First-principles data

GGA-PBE predicts that rhombohedral ordered K0.5Li0.5NbO3 (No. 155) has a volume of 12.3 A^3/atom.
CHGNet 0.3.0 (machine-learned potential) gives cubic CaTi2GeO6 (No. 225) (under an applied pressure of 9 GPa) a volume of 11.1 A^3/atom.
GGA-PBEsol predicts that tetragonal MoSiC2 (No. 115) ((001)-plane biaxial strain: +2%) has a volume of 11.8 A^3/atom.
MACE-MPA-0 (machine-learned potential) gives cubic CsGeI3 (Pm-3m) a volume of 43.7 A^3/atom. As measured, CsGeI3 (R3m) has a volume of 42.79 Å³/atom (293 K, diffraction).
LAK gives diamond cubic Sn ((001)-plane biaxial strain: +0.5%) a volume of 38.3 A^3/atom. Experiment gives unstrained Sn (Fd-3m) a volume of 34.19 Å³/atom (diffraction).
r²SCAN gives ZrTa7C8 (P2/m) (at 5 GPa) a volume of 11.2 A^3/atom.
r²SCAN gives monoclinic InGaAlSb3 (No. 8) a volume of 31.1 A^3/atom.
PBE+U predicts that GdPb2Sn3 (P-421m) has a volume of 42.3 A^3/atom.